Calculated properties

Formula	Space group	Theory	Remark	Highest-frequency Γ mode without LO–TO splitting [cm^-1]	expt.
ordered Hg0.25Zn0.75Te	P3m1	Stillinger-Weber (force field)	without LO-TO splitting	274	-
Ga2MnRu3	P-3m1	GGA-PBEsol	without LO-TO splitting	262	-
yttrium tantalate	Cmc21	SevenNet-l3i5 (machine-learned potential)	without LO-TO splitting	884	YTaO4 (C2/c): highest zone-centre phonon = 825 cm⁻¹ (powder, Raman at room temperature)
gadolinium indate	R-3c	GGA-PBEsol	without LO-TO splitting	629	GdInO3 (P63cm): highest zone-centre phonon = 607 cm⁻¹ (powder, Raman scattering)